Simulation summary

crystal; space group; case; experiment; theory; remark; theoretical band gap [eV]
(10-10)-oriented Y₃Ir₂NiAl₃ surface; P-62m; 6.0 Å film; -; HSEsol; -; 0.00
(100)-oriented MgZn₂Se₃ surface; I-4m2; 6.1 Å film; -; HSE06; -; 3.03
GaAl2P3; P31m; -; -; PBEsol; -; 1.53
AgInSe₂ (silver indium selenide); Pna2₁; (010) surface plane, 12.8 Å film; bulk AgInSe2 (I-42d): band gap 1.2 eV (powder, optical band gap); HSE06; -; 1.68
NbV2S6; P-31m; -; -; r²SCAN+D3(BJ); -; 0.00
Te₂Se; P6₃mc; nanosheet, 1 layer; -; HSE06+D3(BJ); -; 1.15
MgCdHg3S5; R3m; (11-20) surface, 8.3 Å film; -; HSE06; -; 2.11
CaPtH4; Immm; (100) surface, 9.6 Å film; -; HSE06; -; 2.35
Rb2HfCl6; -; (10-11) film, about 12 Å thick ({111} on the underlying cubic axes), with Cs for the outermost Rb; -; PBEsol; -; 4.16
EuHfS₃; Pnma; -; -; HSE06; doubtful; 1.03
NbW₂Mo₂S₁₀; Cm; nanosheet, 1 layer; -; HSE06+D3(BJ); -; 0.00
SrMgZn; P4/nmm; -; -; HSE06; -; 0.00
(100)-oriented Rb₅Cl₄I surface; I4/mmm; 9.6 Å film; -; WC; -; 3.55
WSTe; Pmma; nanosheet, 3 layers; -; HSE12; -; 1.66
(010)-oriented HfZr₂N surface; Immm; 6.6 Å film; -; r2SCAN; -; 0.00
MgSc5Pt4; P4/mmm; -; -; r²SCAN+SOC; -; 0.00
Re₂SSe₃; P-1; -; -; rVV10; -; 0.97
(100)-oriented Ir₃Co surface; I4/mmm; 5.6 Å film; -; HSE06; -; 0.00
NiCu₄; -; (110) slab, about 8 Å thick ({210} on the underlying cubic axes); -; PBEsol+DMFT; -; 0.00
NiBi (nickel bismuthide); Cmcm; (100) surface plane, 7.4 Å film; bulk NiBi (B8_1, P63/mmc): band gap 0 eV (a metal, no gap); HSE03+SOC; -; 0.00
HgMoNi2; P4/mmm; -; -; r2SCAN; -; 0.00
Zn₄HgSeTe₄; P1; -; -; evGW0@r²SCAN; -; 1.85
BeHg5Te6; Cm; (010) surface, 20.2 Å film; -; HSEsol; -; 0.92
NbWS₃Se; Pm; nanosheet, 1 layer; -; r²SCAN+rVV10; -; 0.00
(10-10)-oriented Ag₅Cu₄ surface; P31m; 12.4 Å film; -; r2SCAN; -; 0.00
In₈Te₂Se₃S₃; Cm; nanosheet, 2 layers; -; r²SCAN+D3(BJ); -; 1.33
Hf₂PtSe₃Te₃; Cm; -; -; rev-vdW-DF2; -; 0.25
TlO₃Br; R3m; -; -; r2SCAN; doubtful; 3.97
(001)-oriented Nb₂Ni₇ surface; C2/m; 17.6 Å film; -; HSE06; -; 0.00
(010)-oriented PtNi₃Si₄ surface; P2₁/m; 6.8 Å film; -; PBEsol; -; 0.00
Sr₃Au₂Sn; P4/mmm; -; -; HSE06; -; 0.00
BaPd₂SnSb; P4/nmm; -; -; HISS; -; 0.00